Formula & Space group & System & Theory & Remark & Result & expt. \\
\hline
TiCuAl & P-6m2 & (11-20) surface, 6.3 Å film & hybrid DFT (HSE06) & - & work function 4.42 eV & - \\
hexagonal Ca3Pd2Ga3Ge(10-10) surface & #189 & 6.3 Å thick & HSE12 & - & computed band gap 0.00 eV & - \\
MoIr3 & P63/mmc & - & OFR2 & - & volume 14.3 Å³/atom & volume 14.29 Å³/atom (diffraction) \\
monoclinic Cd3Zn2Te5(010) surface & #8 & 4.5 Å thick & hybrid DFT (HSE06) & - & electron affinity 3.00 eV & - \\
orthorhombic La2Cu2O5 & #55 & - & PBEsol+DMFT & - & largest lasting moment of a d shell in the paramagnet 0.778 μB; largest instantaneous moment of a d shell 0.920 μB & - \\
rhombohedral Sr2NiCu & #160 & - & hybrid DFT (HSE06) & - & computed band gap 0.00 eV & - \\
alpha-AgGaO2 & R-3m & V substituting for Ag, 1 in 7 & DFT (LDA) & doubtful: the moment doesn't fit the electron count, so bands are partly filled on this k-mesh & net spin moment of the cell 2.193 μB; largest spin moment on one atom 1.768 μB & - \\
monoclinic Zr3Ru2Si4(010) surface & #12 & 4.0 Å thick & hybrid DFT (HSE06) & - & work function 4.42 eV & - \\
In3Al2As4Sb & C2 & Mg substituting for Al (next to 4 As), 1 in 6 & DFT (r2SCAN) & - & lattice constant a 6.018 Å; lattice constant b 30.43 Å; lattice constant c 4.226 Å; mean distance from the doped site to its 4 nearest neighbours 2.615 Å; change in volume per atom 0.992 % & - \\
cubic Ta3TiRh4Cu16 & #215 & - & PET-OMat-S (machine-learned potential) & - & bulk modulus 178 GPa & - \\
tetragonal V3Ru2(110) surface & #123 & 8.4 Å thick & DFT (r2SCAN) & - & density of states within about 0.2 eV of the Fermi level 1.015 states/eV per atom & - \\
tetragonal Y4AuAl3 & #123 & neutral Y self-interstitial (Y_i), 32-atom supercell & r²SCAN+SOC & doubtful & density of states within about 0.4 eV of the Fermi level 0.613 states/eV per atom & - \\
monoclinic Sn3Ge5Si4 & #8 & In-for-Sn substitution (InSn) (next to 3 Ge and 1 Sn), 1-in-9 replacement & TPSS & doubtful: it includes the strain energy of another functional's geometry & substitution energy 0.45 eV & - \\
tetragonal YTiNbIr2(100) surface & #119 & 6.5 Å thick & DFT (LDA) & - & work function 4.33 eV & - \\
FePt2Cu & Pmmm & - & DFT (PBEsol) & - & density of states within about 0.4 eV of the Fermi level 0.771 states/eV per atom; largest spin moment on one atom 3.168 μB & - \\
In2B2PAs3 & Cm & neutral B vacancy (site 1 of 2), 32-atom cell & DFT (r2SCAN) & - & mean outward shift of the defect site's first shell of neighbours -0.235 Å; largest shift of a host atom 1.742 Å & - \\